rhombohedral NbTaLi₂O₆ (space group R3, rhombohedral), (0001) biaxial strain, ε = +2.25% by HSE06@PBE → calculated band gap 5.37 eV
orthorhombic Zr₂Sr₂OSe₅ (space group Amm2, orthorhombic), under 1.5 GPa pressure by HSE06@PBE → calculated band gap 0.92 eV
tetragonal mercurous bromide (space group I4₁/amd, tetragonal) by PBEsol+D3(BJ) → volume 26.6 Å³/atom [experiment: HgBr (I4/mmm): volume 30.00 Å³/atom (diffraction)]
hexagonal AlInTi₄O₂ (space group P6̄m2, hexagonal) by DFT-LDA (remark: doubtful: it includes the strain energy of another functional's geometry) → formation energy -1.61 eV/atom
rhombohedral ScBN₂ (space group R3m, rhombohedral) by HSE → calculated smallest direct gap 3.955 eV
2H-SiGe by PET-OMAD-S (machine-learned potential) → bulk modulus 77 GPa
tetragonal Pb₂CdMgO₄ (space group P4mm, tetragonal), under 2 GPa pressure by DFT-LDA → volume 15.6 Å³/atom
monoclinic ZnMg₇O₈ (space group P2/m, monoclinic), (010) biaxial strain, ε = +1.5% by rigid-ion Morse (force field) → energy relative to the unstrained cell 4.449 meV/atom, mean in-plane stress, positive in tension 4.918 GPa
tetragonal Ga₂HfCo₂ (space group I4/mmm, tetragonal) by GGA-PBEsol → volume 14.2 Å³/atom
Al2BN3, sheet, +2% biaxial strain in its plane by PBE+D3 → energy relative to the unstrained cell 21.49 meV/atom, mean in-plane stress, positive in tension 4.418 N/m
trigonal Al₂AsSb (space group P3m1, trigonal) by PET-MAD-S 1.6 (machine-learned potential) → bulk modulus 59 GPa
tetragonal ScMg₂SbO₂ (space group I4/mmm, tetragonal), under 4 GPa pressure by WC → density of states within about 0.2 eV of the Fermi level 0.025 states/eV per atom
rock-salt silver chloride (space group Fm3̄m, cubic), +1.5% strain applied along the [110] axis by GGA-PBEsol → volume 20.2 Å³/atom [experiment: unstrained AgCl (Fm-3m): volume 21.33 Å³/atom (diffraction)]
In5Al2N7 (space group C2) by GGA-PBEsol → hole mass (harmonic mean over directions) 0.219 m_e
rhombohedral magnesium titanate (space group R3̄c, rhombohedral) by GGA-PBEsol → volume 10.2 Å³/atom [experiment: MgTiO3 (R-3): volume 10.25 Å³/atom (diffraction)]
tetragonal Pb₅STe₄ (space group I4/mmm, tetragonal) by GGA-PBEsol → calculated band gap 0.29 eV
tetragonal TiHfPb₂O₆ (space group P4/mmm, tetragonal), Pmmm prior to relaxation by r²SCAN → volume 13.1 Å³/atom
monoclinic SnSi₂Ge₃ (space group Cc, monoclinic), (001) biaxial strain, ε = -0.75% by HSE06@PBE → calculated smallest direct gap 1.269 eV
wurtzite AlAs (space group P63mc), on the lattice of GaAs by GGA-PBE (remark: without LO-TO splitting) → highest zone-center phonon 343 cm-1 [experiment: unstrained AlAs (zinc blende, F-43m): highest zone-centre phonon 363 cm⁻¹ (Raman)]
orthorhombic Sn₂AuPd₅ (space group Amm2, orthorhombic), under 8 GPa pressure by optB88-vdW → calculated band gap 0.00 eV
tetragonal TlZr (space group P4/nmm, tetragonal) by GGA-PBEsol → volume 22.8 Å³/atom
rock-salt yttrium antimonide (space group Fm3̄m, cubic) by GGA-PBEsol → volume 28.6 Å³/atom [experiment: volume 29.28 Å³/atom (diffraction)]
titanium dioxide-II, +1% [001] uniaxial strain, lateral dimensions fixed by GGA-PBEsol → energy relative to the unstrained cell 1.187 meV/atom, uniaxial stress, positive in tension 3.699 GPa
Sb₂Se₂Te, two-dimensional (2D) nanosheet, biaxial strain ε∥ = -1.5% by LAK (remark: doubtful) → electron affinity 4.53 eV
rhombohedral In₂PAs (space group R3m, rhombohedral), (0001) biaxial strain, ε = +2.4% by PET-OMAD-S (machine-learned potential) → energy relative to the unstrained cell 11.47 meV/atom, mean in-plane stress, positive in tension 2.734 GPa
BiAs₅Se₂Te₇, two-dimensional (2D) nanosheet, at the lattice parameters of BiSb₅Se₂Te₇ by HSE → electron affinity 4.92 eV
CuAu-I ordered InGaAs₂ (space group P4̄m2, tetragonal) by PBE0 → calculated smallest direct gap 1.350 eV [experiment: Ga0.5In0.5As (alloy, F-43m): band gap 0.75 eV]
trigonal Al₃P₂As (space group P3m1, trigonal) by GGA-PBE → electron effective mass 0.34 m_e
monoclinic In₄S₃Te₃ (space group Cm, monoclinic) by HSE06@PBE (remark: doubtful: the step to a band edge, which was taken from another method's bands, may not hold here) → calculated smallest direct gap 0.577 eV
monoclinic Co₅Ru (space group P2/m, monoclinic), -1% strain applied along the [010] axis by GGA-PBE → longest distance from Co to its first shell of neighbours 2.575 Å, mean transverse strain 0.302 %
monoclinic Nb₃ZrC₂N₂ (space group Pm, monoclinic), at the lattice parameters of TaNb₃C₂N₂ by r²SCAN → mean distance to the nearest neighbour 2.210 Å, mean distance from the Zr site to its 6 nearest neighbours 2.290 Å
4H-gold (space group P6₃/mmc, hexagonal) by DFT-LDA → volume 16.8 Å³/atom [experiment: Au (Fm-3m): volume 16.88 Å³/atom (293 K, diffraction)]